Computed values

C10H18Br2N4S2Sn (P-1), at 1 GPa by r2SCAN+D3(BJ) → lattice parameter along the a axis 6.729 Å, unit-cell parameter b 7.089 Å, lattice constant c 8.517 Å, volumetric mass density 2.321 g/cm³, average nearest-neighbor distance 1.214 Å, minimum distance from C to its nearest neighbors 1.073 Å [measured: C10H18Br2N4S2Sn (P-1): a = 8.641, b = 7.236, c = 7.337 Å (293 K, X-ray diffraction, on the paper's own axes)]
C16H6Cl2N4 (P21/c), at 1 GPa by r2SCAN+D3(BJ) → lattice parameter along the a axis 3.610 Å, unit-cell parameter b 18.83 Å, volumetric mass density 1.839 g/cm³, average nearest-neighbor distance 1.252 Å, minimum distance from H to its nearest neighbors 1.080 Å, longest H–neighbour distance in the first coordination sphere 1.082 Å